At the r²SCAN level, monoclinic Nb₄Fe₂Na₂O₁₃ (C2/m) shows a largest atomic spin magnetic moment of 3.670 μ_B.

According to LDA, rock-salt ZnO (Fm3̄m) ((001)-plane biaxial strain: -1%) has a lowest zone-center optical phonon frequency (negative if imaginary) of 195.6 cm⁻¹.

At the r2SCANh+D4+SOC level, rock-salt CaSe (Fm3̄m) shows a computed energy gap of 3.01 eV. In experiments on CaSe (Fm-3m), the band gap is 3.85 eV (NaCl type, single crystal, 2 K, indirect, X conduction band to Γ valence band).

According to r²SCAN, orthorhombic Ru₃TiO₈ (Immm) ((001)-plane biaxial strain: +0.8%) has a unit cell dimension a of 6.057 angstrom, a unit cell dimension b of 6.516 angstrom, a c-axis lattice parameter of 6.465 angstrom, a density ρ of 6.236 g/cm3, an average nearest-neighbor distance ⟨d_NN⟩ of 1.948 angstrom and a shortest center-to-vertex distance in the O coordination polyhedron of 1.922 angstrom.

According to GGA-PBEsol, tetragonal Al₃CuNi (I4mm) has an average volume per atom of 13.2 Å3/atom.

At the rev-vdW-DF2 level, trigonal Mo₂Sn₂SSe₇ (P3m1) ((112̄0)-plane biaxial strain: -0.8%) shows a unit cell dimension a of 3.454 angstrom, a c-axis lattice parameter of 25.80 angstrom, a density ρ of 6.280 g/cm3, an average nearest-neighbor distance ⟨d_NN⟩ of 2.636 angstrom, a shortest center-to-vertex distance in the Mo coordination polyhedron of 2.468 angstrom and a distance from molybdenum to the furthest atom in its first coordination sphere of 2.591 angstrom.

At the r²SCAN level, Sr2HfTiO6 (P4/mmm) (+1% uniaxial strain along [100]) (remark: doubtful) shows a m_h* (harmonic average over directions) of 1.247 m_0.

According to r²SCAN, cubic TiPbO₃ (Pm3̄m) (constrained to the PbZrO₃ lattice) has a computed energy gap of 1.89 eV.

At the HSE06@PBE level, hexagonal AlBN₂ (P6̄m2) (under 4 GPa) shows a computed min. direct gap of 3.480 eV.

According to HSE06, tetragonal Sr₆CN₂Se (P4/mmm) (constrained to the Sr₆CN₂Te lattice) has a computed energy gap of 0.39 eV.

According to SevenNet-l3i5 (machine-learned potential), rhombohedral SnHfO₄ (R3̄m) has a formation energy per atom of -2.41 eV atom⁻¹.

At the PBE+D3(BJ) level, trigonal Al₂Ga₂Se₃S (P3m1) (under 6 GPa) shows a lowest zone-center optical phonon frequency (negative if imaginary) of 24.45 cm⁻¹.

According to GGA-PBEsol, rhombohedral Zn₂MgO₃ (R3) (+2.4% equibiaxial strain in (0001), other strain components zero) has a m_h* (harmonic average over directions) of 0.664 m_0, an E_strained − E_unstrained of 12.18 meV atom⁻¹ and a mean biaxial stress (tension positive) of 6.863 GPa.

According to GGA-PBEsol, rhombohedral WTaCN (R3m) has a formation energy per atom of -0.44 eV atom⁻¹.

At the HSE06@PBE level, orthorhombic GaInN₂ (Pmc2₁) (-1.5% [010] uniaxial strain) shows a computed energy gap of 1.64 eV. When In0.5Ga0.5N (alloy, wurtzite, P63mc) is measured, the band gap is 1.75 eV (film, 295 K, optical absorption).

At the SevenNet-l3i5 (machine-learned potential) level, tetragonal NbTaLi₂O₆ (P4/m) shows an elastic modulus C44 of 60.59 GPa, a ν_H of 0.235, a polycrystalline longitudinal elastic wave velocity v_l of 7.005 km/s, a shear sound speed (polycrystalline) of 4.123 km/s and a Debye temperature Θ_D from the average sound velocity of 598.4 K.

At the r²SCAN level, orthorhombic FeAuOSe (Cmme) (remark: doubtful: it includes the strain energy of another functional's geometry) shows a formation energy per atom of -0.41 eV atom⁻¹.

According to GGA-PBE, hexagonal NbCo₃Li₂O₈ (P6₃mc) (+1.2% [112̄0] uniaxial strain) has an average volume per atom of 9.6 Å3/atom.

At the MACE-MPA-0+D3(BJ) (machine-learned potential) level, AsSe (P-3m1) shows an average volume per atom of 22.6 Å3/atom. Experiment gives AsSe (P21/c) a volume of 26.68 Å³/atom (diffraction).

At the PET-OMAD-S+D3(BJ) (machine-learned potential) level, rhombohedral MoTiLi₂O₆ (R3) (+3% equibiaxial strain in (112̄0), other strain components zero) shows an E_strained − E_unstrained of 14.63 meV atom⁻¹ and a mean biaxial stress (tension positive) of 7.351 GPa.

According to r²SCAN, orthorhombic SnTiPb₂O₆ (Pmm2) has a formation energy per atom of -2.05 eV atom⁻¹.

At the GGA-PBEsol level, rhombohedral BiLiSe₃ (R3̄c) shows an average volume per atom of 24.1 Å3/atom.

At the revPBE level, trigonal CuPtMn (P3m1) (remark: not the ground state) shows a near-Fermi-level density of states (DOS, window half-width ≈ 0.2 eV) of 0.777 states/eV per atom, an average Fermi velocity of 4.051 10⁵ m/s, a spin polarisation of the electronic states near the Fermi level of -34.78 % and a largest atomic spin magnetic moment of 3.374 μ_B.

At the PET-OMat-S (machine-learned potential) level, TiSi2O6 (C222) (-0.8% uniaxial strain along [010]) shows an E_strained − E_unstrained of 0.264 meV atom⁻¹ and a uniaxial stress (+ tensile, − compressive) of -0.642 GPa.